Formula & Functional & Remark & Highest phonon wavenumber at q = 0 (without LO–TO splitting) [1/cm] & expt. \\
\hline
O3-lithium cobaltate & r2SCAN+D4 & without LO-TO splitting & 613 & highest zone-centre phonon = 595 cm⁻¹ (rhombohedral layered, Raman spectroscopy) \\